r2SCAN meta-GGA predicts that SrZrNi4P4 (C2/m) (at 9 GPa) has a calculated bandgap energy of 0.00 eV.
r2SCAN meta-GGA predicts that tetragonal Al2InSb3 (I-4m2) has a calculated bandgap energy of 1.23 eV.
DFT (PBEsol) gives Bi-IV ((001) biaxial strain, ε = -1.6%) a calculated bandgap energy of 0.00 eV. Experiment gives Bi (phase not stated) a band gap of 0.8 eV (monolayer, planar honeycomb bonded to SiC(0001), topologically nontrivial gap).
HSEsol predicts that orthorhombic Cl3I3La2 (Amm2) (ε = +1.5% along [100], all other strain components zero) has a calculated bandgap energy of 2.78 eV.
DFT-LDA gives KTaO2S (P4/mmm) (at 10 GPa) a calculated bandgap energy of 0.60 eV.
optB88-vdW predicts that brunogeierite (Fe2GeO4) has a calculated bandgap energy of 0.00 eV. In experiments on Fe2GeO4 (Fd-3m), the optical gap is 2.3 eV (spinel, single crystal, approximate, optical absorption edge).
revPBE predicts that monoclinic AlGa3InN8Y3 (Pm) (+2% [001] uniaxial strain) has a calculated bandgap energy of 1.15 eV.
r2SCAN meta-GGA predicts that tetragonal C4HfNbTa2 (I4/mmm) ((110) biaxial strain, ε = +2.25%) has a calculated bandgap energy of 0.00 eV.
DFT-LDA predicts that perovskite YGaO3 (Pnma) has a calculated bandgap energy of 3.89 eV.
HSE06@PBE predicts that rhombohedral Li16N8OTa2 (R-3) has a calculated bandgap energy of 4.49 eV.
PBEsol+D3(BJ) predicts that beta-N4Si3 (+3% [11-20] uniaxial strain) has a calculated bandgap energy of 4.13 eV. As measured, unstrained N4Si3 (amorphous) has a band gap of 5.0 eV (approximate value).
r2SCAN meta-GGA predicts that Al5InN6 (P4/mmm) has a calculated bandgap energy of 2.91 eV.
GW (G0W0 from PBE) gives layered hexagonal AlN (initial structure: P63/mmc) a calculated bandgap energy of 4.77 eV. When AlN (phase not stated) is measured, the band gap is 6.2 eV (298 K, second group's measurement, ±0.1 eV, optical absorption).
DFT (PBEsol) predicts that rhombohedral LaNi3 (R-3m) (-1% [1-100] uniaxial strain) has a calculated bandgap energy of 0.00 eV.
optB88-vdW predicts that trigonal NbSe3TeW (P3m1) ((0001) biaxial strain, ε = +2.25%) has a calculated bandgap energy of 0.00 eV.
HSE06@PBE predicts that orthorhombic AlGa2N3 (Imm2) has a calculated bandgap energy of 3.79 eV. Experiment gives AlGa2N3 (alloy, P63mc) a band gap of 4.09 eV (film, photoluminescence peak).
GW (G0W0 from PBE) gives cubic SeSr (Fm-3m) a calculated bandgap energy of 3.38 eV. Experimentally, SeSr (Fm-3m) has a band gap of 3.81 eV (NaCl type, single crystal, 2 K, indirect, X conduction band to Γ valence band).
r2SCAN meta-GGA predicts that ZnHgSeTe (Pmm2) (remark: doubtful: so small a gap may close between the k-points) has a calculated bandgap energy of 0.09 eV.
PBE0@PBE predicts that rhombohedral LiS2Sb (R-3m) (+1% [11-20] uniaxial strain) has a calculated bandgap energy of 1.97 eV.
HSE06@PBE predicts that trigonal SSeZn2 (P3m1) ((0001) biaxial strain, ε = -2.4%) has a calculated bandgap energy of 2.60 eV.
DFT (PBEsol) predicts that tetragonal NbO6RuSr2 (P4/mmm) (-2% [001] uniaxial strain) has a calculated bandgap energy of 0.00 eV.
HSE06@PBE gives trigonal LiNa3S4 (P-3m1) ((0001) biaxial strain, ε = +2.4%) a calculated bandgap energy of 2.47 eV.
r2SCAN+D4 gives trigonal Br4InNa (P3m1) (-1.5% [11-20] uniaxial strain) (remark: doubtful: the gap is so narrow that the bands may be crossed or inverted) a calculated bandgap energy of 0.13 eV.
HSE06 hybrid DFT predicts that tetragonal Pb5S4Te (I-4m2) has a calculated bandgap energy of 0.92 eV.
DFT (PBEsol) gives CaCu2O2 (I41/amd) (+2% biaxial strain in the (001) plane) a calculated bandgap energy of 1.51 eV.
r2SCAN meta-GGA predicts that wurtzite ZnTe (P63mc) has a calculated bandgap energy of 1.88 eV. In experiments on ZnTe (P63mc), the band gap is 2.3 eV (nanostructure, micro-photoluminescence of single nanowires at room temperature).
DFT (PBE) predicts that marcasite FeTe2 (Pnnm) (remark: doubtful: the gap is so narrow that the bands may be crossed or inverted) has a calculated bandgap energy of 0.10 eV. In the lab, FeTe2 (Pnnm) shows a band gap of 0.35 eV (electrical transport).
r2SCAN meta-GGA gives Cd2SeS (P-4m2) (+1% uniaxial strain along [100]) a calculated bandgap energy of 1.24 eV.
r2SCAN meta-GGA predicts that tetragonal Ge2N4Si (I-42d) ((100) biaxial strain, ε = -1.5%) has a calculated bandgap energy of 3.21 eV.
rev-vdW-DF2 gives tetragonal F4Sn (I4/mmm) ((001)-plane biaxial strain: +1.6%, cell clamped out of plane) a calculated bandgap energy of 3.04 eV.
DFT (PBEsol) predicts that tetragonal O6Pb2SnTi (P4mm) ((001) biaxial strain, ε = -1%) has a calculated bandgap energy of 2.19 eV.
r2SCAN meta-GGA gives hexagonal BP (P63/mmc) (remark: doubtful: so small a gap may close between the k-points) a calculated bandgap energy of 0.05 eV. Experimentally, BP (F-43m) has a band gap of 2.0 eV (298 K).